α-cristobalite GeO2 (space group P41212), (001) surface, 5.5 Å film by HSE06@PBE => calculated lowest direct bandgap 3.736 eV; vs experimental value: bulk GeO2 (rutile, P42/mnm): band gap = 4.68 eV (10 K, optical absorption)
CuPt-ordered Al₀.₅Ga₀.₅As(11-20), 4.0-Å-thick slab by RPBE+D3 => calculated lowest direct bandgap 2.023 eV
stannic oxide (space group I-42d) by HSE06@PBE => calculated lowest direct bandgap 3.786 eV; vs experimental value: SnO2 (P42/mnm): band gap = 3.7 eV (n-type)
B1 rubidium fluoride by LDA (VWN) => calculated lowest direct bandgap 5.209 eV; vs experimental value: band gap = 10.35 eV (NaCl structure)
NaZnP (space group P4/nmm) by LAK => calculated lowest direct bandgap 1.655 eV
1T-hafnium disulphide (space group P-3m1), two-dimensional (2D) nanosheet, 1-layer slab by HSE06@PBE => calculated lowest direct bandgap 3.162 eV
Ti₂CO₂ (space group I-4m2) by optB88-vdW => calculated lowest direct bandgap 0.973 eV
HfPtS₂Se₂ (space group Pm), two-dimensional (2D) nanosheet, 2 ML by HSE06@PBE => calculated lowest direct bandgap 1.216 eV